Task: estimate the GGA-PBEsol result for B2 AlNi (#221) (uniaxial strain ε = +2% along [110]) (remark: without LO-TO splitting).
Answer: top optical phonon 310 cm⁻¹

Task: estimate the PET-OMat-S (machine-learned potential) result for Al3In2P2Sb3 (#160) (pressurized to 2 GPa) (remark: without LO-TO splitting).
Answer: top optical phonon 433 cm⁻¹

Task: estimate the GGA-PBEsol result for AlCuRu (#63) (remark: without LO-TO splitting).
Answer: top optical phonon 398 cm⁻¹

Task: estimate the HISS result for O5SSrZn (#15) (remark: without LO-TO splitting).
Answer: top optical phonon 890 cm⁻¹

Q: What does PET-OMAD-S (machine-learned potential) give for Al2C4TiV5 (#156) (remark: without LO-TO splitting)?
A: The top optical phonon is 692 cm⁻¹.

Task: estimate the PET-OMAD-S (machine-learned potential) result for C2Nb4SiSn (#187) (remark: without LO-TO splitting).
Answer: top optical phonon 616 cm⁻¹

Q: What does PET-OMAD-S (machine-learned potential) give for NbVS5 (Pnma) (remark: without LO-TO splitting)?
A: The top optical phonon is 537 cm⁻¹.

Task: estimate the r²SCAN result for TiO (P-62m) (-2.4% biaxial strain in the (10-10) plane) (remark: without LO-TO splitting).
Answer: top optical phonon 609 cm⁻¹

Task: estimate the HSE result for FrOsF6 (R-3m) (remark: without LO-TO splitting).
Answer: top optical phonon 693 cm⁻¹

Q: What does GGA-PBEsol give for CGeSi8 (#160) (+1.5% isotropic strain within the (10-10) plane) (remark: without LO-TO splitting)?
A: The top optical phonon is 707 cm⁻¹.

Q: What does HSE give for GeSi3 (#122) (uniaxial strain ε = +1.5% along [100]) (remark: without LO-TO splitting)?
A: The top optical phonon is 505 cm⁻¹.
As measured, Si0.75Ge0.25 (diamond-type random alloy, Fd-3m) has a highest zone-centre phonon of 502 cm⁻¹ (film, 300 K, Raman scattering).

Q: What does GGA-PBEsol give for SrGaAlS4 (P4/nbm) (on the lattice of SrGaAlSe4) (remark: without LO-TO splitting)?
A: The top optical phonon is 461 cm⁻¹.

Q: What does r²SCAN give for AlGa5PSb5 (#156) (remark: without LO-TO splitting)?
A: The top optical phonon is 344 cm⁻¹.

Q: What does HSE give for Ga2GeMg (#123) (remark: without LO-TO splitting)?
A: The top optical phonon is 222 cm⁻¹.

Q: What does MACE-MPA-0 (machine-learned potential) give for Pd4Ru2Sc3Zr3 (#139) (remark: without LO-TO splitting)?
A: The top optical phonon is 229 cm⁻¹.

Task: estimate the GGA-PBEsol result for B2 CoGa (#221) (pressurized to 3 GPa) (remark: without LO-TO splitting).
Answer: top optical phonon 252 cm⁻¹

Task: estimate the Stillinger-Weber (force field) result for Cd2Se3Te2Zn3 (#160) (-0.5% isotropic strain within the (11-20) plane) (remark: without LO-TO splitting).
Answer: top optical phonon 314 cm⁻¹

Task: estimate the GGA-PBEsol result for Pb3Sn2Se2Te3 (R3m) (remark: without LO-TO splitting).
Answer: top optical phonon 140 cm⁻¹

Task: estimate the PET-OMAD-S (machine-learned potential) result for InAlBSb3 (Pmn21) (remark: without LO-TO splitting).
Answer: top optical phonon 513 cm⁻¹

Q: What does GGA-PBEsol give for As4BeCdGe2 (#82) (uniaxial strain ε = +2% along [001]) (remark: without LO-TO splitting)?
A: The top optical phonon is 480 cm⁻¹.

Q: What does r²SCAN give for Ca2AlGaTa2O10 (C2) (remark: without LO-TO splitting)?
A: The top optical phonon is 928 cm⁻¹.

Q: What does MACE-MPA-0 (machine-learned potential) give for LuOH (R-3m) (remark: without LO-TO splitting)?
A: The top optical phonon is 1192 cm⁻¹.

Q: What does GGA-PBEsol give for α-B (#166) (remark: without LO-TO splitting)?
A: The top optical phonon is 1183 cm⁻¹.

Task: estimate the r²SCAN result for CoSi2WZr (#119) (-3% isotropic strain within the (110) plane) (remark: without LO-TO splitting).
Answer: top optical phonon 556 cm⁻¹